First-principles data

CaF2-type Al2Pt; PBEsol; average volume per atom 17.2 Å³ per atom; vs lab value: volume = 17.20 Å³/atom (diffraction)
monoclinic Pb4SnTe5 (C2/m, monoclinic), biaxially strained by +0.5% in the (100) plane; PBEsol; average volume per atom 33.1 Å³ per atom
antifluorite K2Se (Fm-3m); vdW-DF-cx; average volume per atom 37.7 Å³ per atom; vs lab value: volume = 37.69 Å³/atom (diffraction)
wurtzite GaAs (P63mc); PBE; average volume per atom 23.8 Å³ per atom; vs lab value: GaAs (F-43m): volume = 22.59 Å³/atom (diffraction)
8H-CSi (P6_3mc, hexagonal), biaxially strained by +1% in the (0001) plane; PET-MAD-S 1.6 (machine-learned potential); average volume per atom 10.5 Å³ per atom; vs lab value: unstrained CSi (8-layer polytype, P63mc): volume = 10.34 Å³/atom (diffraction)
trigonal HgS2Zn (P3m1, trigonal); LDA; average volume per atom 21.4 Å³ per atom
trigonal Nb2S2SeTe (P3m1, trigonal); PBE+D3(BJ); average volume per atom 20.9 Å³ per atom
hexagonal CrN3Ta2 (P-62m, hexagonal), at 12 GPa; PET-OMat-S (machine-learned potential); average volume per atom 10.4 Å³ per atom
layered perovskite Br9Cs3Sb2; PBE; average volume per atom 40.9 Å³ per atom; vs lab value: volume = 37.80 Å³/atom (diffraction)
Tl6Sb5Bi (P-4m2); r2SCAN; average volume per atom 38.1 Å³ per atom
monoclinic GeIn2O7Si (Cm, monoclinic); PBEsol; average volume per atom 12.4 Å³ per atom
orthorhombic ClCsO3 (Pnma, orthorhombic); PBEsol; average volume per atom 22.1 Å³ per atom; vs lab value: ClCsO3 (R3m): volume = 19.67 Å³/atom (298 K, diffraction)
Li2Pt (P6/mmm); PBEsol; average volume per atom 13.1 Å³ per atom; vs lab value: volume = 13.46 Å³/atom (diffraction)
monoclinic CrMo3N4 (C2/m, monoclinic), at 15 GPa; SevenNet-0 (machine-learned potential); average volume per atom 9.4 Å³ per atom
tetragonal SSn2Te (P4/mmm, tetragonal); r2SCAN; average volume per atom 28.8 Å³ per atom
zinc-blende BiIn, biaxially strained by -2.4% in the (110) plane; optB88-vdW; average volume per atom 39.8 Å³ per atom; vs lab value: unstrained BiIn (P4/nmm): volume = 29.88 Å³/atom (diffraction)
bcc Co; PET-OMat-S (machine-learned potential); average volume per atom 11.0 Å³ per atom; vs lab value: Co (Fm-3m): volume = 11.17 Å³/atom (diffraction)
trigonal MgO6Zn5 (P31m, trigonal), biaxially strained by +1% in the (10-10) plane; rigid-ion Morse (force field); average volume per atom 11.8 Å³ per atom
rhombohedral FePt (R-3m, rhombohedral); PBEsol; average volume per atom 13.5 Å³ per atom; vs lab value: FePt (P4/mmm): volume = 13.80 Å³/atom (diffraction)
tetragonal MnOsPr4 (I-4m2, tetragonal); PBE; average volume per atom 28.8 Å³ per atom
orthorhombic Al5Ti3 (Pmmm, orthorhombic), biaxially strained by +1.5% in the (001) plane; r2SCAN; average volume per atom 16.1 Å³ per atom
LaThW2B8 (Amm2), -1.5% biaxial strain in the (001) plane; r2SCAN; average volume per atom 11.2 Å³ per atom
trigonal CuInO2 (P3m1, trigonal); SevenNet-0 (machine-learned potential); average volume per atom 14.2 Å³ per atom; vs lab value: CuInO2 (R-3m): volume = 13.60 Å³/atom (diffraction)
tetragonal rutile O2Sn, at 4.5 GPa; RPBE+U; average volume per atom 12.6 Å³ per atom; vs lab value: O2Sn (P42/mnm) at ambient pressure: volume = 11.92 Å³/atom (diffraction)
monoclinic Ge3Si5Ti8 (P2/m, monoclinic), biaxially strained by +3% in the (001) plane; PET-MAD-S 1.6 (machine-learned potential); average volume per atom 15.5 Å³ per atom
wurtzite CdS, biaxially strained by -1.2% in the (11-20) plane; CHGNet 0.3.0 (machine-learned potential); average volume per atom 26.1 Å³ per atom; vs lab value: unstrained CdS (P63mc): volume = 25.12 Å³/atom (diffraction)
monoclinic PtTe4W (P2/m, monoclinic); rVV10; average volume per atom 27.6 Å³ per atom
monoclinic Bi8InLiTe14 (P2/m, monoclinic), -1.5% strain applied along the [010] axis; GFN1-xTB (tight binding); average volume per atom 28.8 Å³ per atom
trigonal MgO3Zn2 (P-3m1, trigonal), biaxially strained by +4.5% in the (0001) plane; PBEsol; average volume per atom 10.2 Å³ per atom
cubic F2Sr (Fm-3m, cubic); PBE; average volume per atom 16.8 Å³ per atom; vs lab value: volume = 15.54 Å³/atom (diffraction)
Sn5Si3 (R3m); PBEsol; average volume per atom 28.8 Å³ per atom
hexagonal MoS4Zr (P-6m2, hexagonal); LDA; average volume per atom 18.7 Å³ per atom